Task: estimate the LDA result for In2GaSb3 (No. 44).
Answer: volume 31.6 Å³ per atom

When PbTiO3 (P4mm) is measured, the volume is 12.62 Å³/atom (298 K, diffraction).
Task: estimate the PBEsol result for cubic PbTiO3 (optimized from Pm-3m input geometry).
Answer: volume 12.1 Å³ per atom

Task: estimate the PBE result for cubic perovskite AlBiO3 (No. 221) (at 5 GPa).
Answer: volume 10.6 Å³ per atom

Q: What does PBEsol give for CdCo3O4 (No. 8) (remark: not the ground state)?
A: The volume is 12.0 Å³ per atom.

Task: estimate the LDA result for Sr2SnTiO6 (No. 123).
Answer: volume 12.4 Å³ per atom

Task: estimate the PBE result for Sc2InB3N6 (No. 38).
Answer: volume 11.0 Å³ per atom

Q: What does PBEsol give for SnSi7 (No. 146) (at 6 GPa)?
A: The volume is 17.9 Å³ per atom.

Q: What does LDA give for Cd4Hg2STe5 (No. 156) (-1% [0001] uniaxial strain)?
A: The volume is 31.9 Å³ per atom.

Q: What does PBE give for Hf3ZrCN3 (No. 160) (-1% [0001] uniaxial strain)?
A: The volume is 12.0 Å³ per atom.

Task: estimate the LDA result for VZn2Al (No. 123) (-1% (100) biaxial strain).
Answer: volume 13.0 Å³ per atom

Q: What does PET-OMat-S (machine-learned potential) give for MnFe2 (No. 164) (-2% (0001) biaxial strain)?
A: The volume is 10.9 Å³ per atom.

Q: What does PBE give for AlGaP2 (No. 156) (-2% (0001) biaxial strain)?
A: The volume is 20.2 Å³ per atom.

In the lab, Zr2Ag (I4/mmm) shows a volume of 21.08 Å³/atom (diffraction).
Q: What does PBE give for Zr2Ag (No. 69)?
A: The volume is 21.4 Å³ per atom.

Q: What does PET-OMat-S (machine-learned potential) give for GeSc2TeS3 (No. 44)?
A: The volume is 23.2 Å³ per atom.

Task: estimate the SevenNet-l3i5 (machine-learned potential) result for BaSrHfZrO6 (F-43m).
Answer: volume 14.8 Å³ per atom

Task: estimate the MACE-MPA-0 (machine-learned potential) result for K2SnO2 (No. 71).
Answer: volume 22.0 Å³ per atom

Q: What does PBE give for YScInN3 (P3m1)?
A: The volume is 13.1 Å³ per atom.

Task: estimate the optB88-vdW result for LaIr3Si2 (No. 191).
Answer: volume 17.2 Å³ per atom

Q: What does PBE give for MoNiSi (No. 216)?
A: The volume is 14.7 Å³ per atom.

Q: What does optB88-vdW give for Ni2AsSb (No. 187) (at 8 GPa)?
A: The volume is 15.6 Å³ per atom.

Task: estimate the optB88-vdW result for CaGa2 (No. 194).
Answer: volume 21.6 Å³ per atom

Q: What does PBEsol give for Fe2PdNi (No. 123) (+1.5% (001) biaxial strain)?
A: The volume is 12.2 Å³ per atom.

Q: What does MACE-MPA-0 (machine-learned potential) give for Mn6ZnSnC2 (No. 123)?
A: The volume is 12.0 Å³ per atom.

Task: estimate the PBEsol result for Cs2AuPBr6 (P4/mmm).
Answer: volume 30.4 Å³ per atom

Q: What does PBEsol give for SnSi3O8 (No. 143) (at 1.5 GPa)?
A: The volume is 16.8 Å³ per atom.

Q: What does PBE give for LaScInN3 (Imm2)?
A: The volume is 15.4 Å³ per atom.

Q: What does PBEsol give for RuCuAl (F-43m)?
A: The volume is 14.7 Å³ per atom.

In experiments on ZrFe2 (Fd-3m), the volume is 14.83 Å³/atom (diffraction).
Q: What does PBEsol give for C15 ZrFe2?
A: The volume is 13.8 Å³ per atom.

Q: What does PET-OMat-S (machine-learned potential) give for MoNi2Cu (Fm-3m)?
A: The volume is 12.3 Å³ per atom.

Task: estimate the MACE-MPA-0 (machine-learned potential) result for CrFe4 (C2/m) (+3.6% uniaxial strain along [001]).
Answer: volume 12.0 Å³ per atom

When unstrained SnO2 (P42/mnm) is measured, the volume is 11.91 Å³/atom (diffraction).
Q: What does PET-MAD-S 1.6 (machine-learned potential) give for rutile SnO2 (+2% (001) biaxial strain)?
A: The volume is 12.4 Å³ per atom.

Measurements on unstrained Ba2YGaTe5 (Cmc21) find a volume of 34.73 Å³/atom (153 K, diffraction).
Q: What does CHGNet 0.3.0+D3(BJ) (machine-learned potential) give for Ba2YGaTe5 (Cmc21) (-3.6% uniaxial strain along [001])?
A: The volume is 33.7 Å³ per atom.